Simulation summary

Within PBE+D3(BJ), magnesium metagermanate [P4mm] (remark: without LO-TO splitting) is found to have a highest phonon wavenumber at q = 0 (without LO–TO splitting) of 747 1/cm. In the lab, MgGeO3 (R-3) shows a highest zone-centre phonon of 719 cm⁻¹ (powder, 293 K, Raman spectroscopy).

PbSnO₂S [Amm2] was studied in SevenNet-l3i5 (machine-learned potential), where its heat of formation equals -0.86 eV atom⁻¹.

VMoN₂ [P3̄m1] (biaxially strained by +2.4% in the (0001) plane) was studied in MACE-MPA-0 (machine-learned potential), where its energy difference ΔE with respect to the unstrained lattice equals 18.11 meV atom⁻¹ and its direction-averaged in-plane stress σ_ip (positive for tension) equals 12.02 GPa.

Zn₅Ga [P6̄m2] (-4.5% [11̄00] uniaxial strain, lateral dimensions fixed) was studied in PBEsol+D3(BJ) (remark: doubtful: the k-mesh, or the interpolation on it, may be too coarse), where its electronic density of states near the Fermi level (within about 0.2 eV) equals 0.260 states/eV per atom.

NbZr2SiO8 [I-4] was studied in DFT (PBE) (remark: doubtful), where its electronic density of states near the Fermi level (within about 0.4 eV) equals 0.312 states/eV per atom.

α-molybdenum diboride was studied in SCAN (remark: doubtful: it includes the strain energy of another functional's geometry), where its structural energy difference relative to the P63/mmc form equals 169.2 meV atom⁻¹.

dhcp Al [P63/mmc] (+2% biaxial strain in the (0001) plane) was studied in DFT (PBEsol), where its volume per atom equals 16.7 Å3/atom. When unstrained Al (Fm-3m) is measured, the volume is 16.60 Å³/atom (diffraction).

Within DFT (PBEsol), SnCdTe₂ [R3̄m] (at a pressure of 3 GPa) is found to have an a-axis lattice constant of 4.299 angstrom, a c of 20.60 angstrom, a ρ_calc of 7.349 g/cc, an average nearest-neighbor distance ⟨d_NN⟩ of 2.995 angstrom and an average Cd-site bond length (6 nearest neighbors) of 2.971 angstrom.

Within PET-OMAD-S+D3(BJ) (machine-learned potential), zinc-blende cadmium(II) telluride (uniaxially strained by +1% along [111]) (remark: without LO-TO splitting) is found to have a highest phonon wavenumber at q = 0 (without LO–TO splitting) of 153 1/cm. Experimentally, unstrained CdTe (F-43m) has a highest zone-centre phonon of 141 cm⁻¹ (Raman scattering).

CuS [P42/mmc] (+3% biaxial strain in the (001) plane) was studied in DFT (PBE), where its calculated E_gap equals 0.00 eV.

An ultrathin sheet of zirconium(IV) selenide (using the TiSe₂ cell parameters) was studied in DFT (r2SCAN) (remark: doubtful), where its work function φ equals 5.32 eV.

Within PET-OMat-S (machine-learned potential), Al₃GaP₄ [P4̄3m] (biaxially strained by +0.8% in the (111) plane) is found to have an energy difference ΔE with respect to the unstrained lattice of 1.524 meV atom⁻¹ and a direction-averaged in-plane stress σ_ip (positive for tension) of 1.434 GPa.

Within PBE+U, Na₂MnOF₄ [Cmc2₁] is found to have a magnetic moment per atom of 0.38 μB/atom.

Within HSE06@PBE, MgZnO₂ [P4̄m2] (shear strain of +3.6% between the [100] and [001] directions) is found to have a calculated E_gap of 3.82 eV. Experiment gives MgZnO2 (alloy, P63mc) a band gap of 4.5 eV (film).

Within RPBE, ZrHfO4 [Pmc21] (on the lattice of ZrTiO4) is found to have a calculated E_gap of 4.54 eV.

Within DFT (PBEsol), rubidium hexafluoroantimonate [R3̄] (using the RbAsF₆ cell parameters) is found to have a calculated E_gap of 5.18 eV.

Within PET-MAD-S 1.6 (machine-learned potential), BaSrNiAsO₆ [F4̄3m] (uniaxially strained by +1% along [001]) is found to have a volume per atom of 11.7 Å3/atom.

Within DFT (PBE), KLi₂AuO₂ [Imm2] is found to have a volume per atom of 15.9 Å3/atom.

Li₂CdSiO₄ [C2/m] (biaxially strained by -1.2% in the (001) plane) was studied in GLLB-SC, where its calculated E_gap equals 4.46 eV.

Within TPSS, aluminium antimonide [F4̄3m] is found to have an incompressibility of 52 GPa. When it is measured, the bulk modulus is 59 GPa (zincblende).

Within vdW-DF2, CaSrO4 [I422] (+3% uniaxial strain along [001]) is found to have a wavenumber of the lowest-lying optical phonon at the Brillouin zone centre (negative if imaginary) of 157.5 1/cm.

Within DFT (PBEsol), Ti₂SiGe [Pmmm] is found to have a volume per atom of 14.9 Å3/atom.

Within DFT (r2SCAN), Si₃Ge₂Sn [P3m1] (remark: doubtful: it includes the strain energy of another functional's geometry) is found to have a heat of formation of 0.10 eV atom⁻¹.

BiRuLa₂O₆ [R3] (at a pressure of 2.5 GPa) was studied in vdW-DF-C09, where its electronic density of states near the Fermi level (within about 0.2 eV) equals 0.355 states/eV per atom, its near-E_F spin polarization equals -91.50 % and its highest spin magnetic moment among all atomic sites equals 0.730 μB.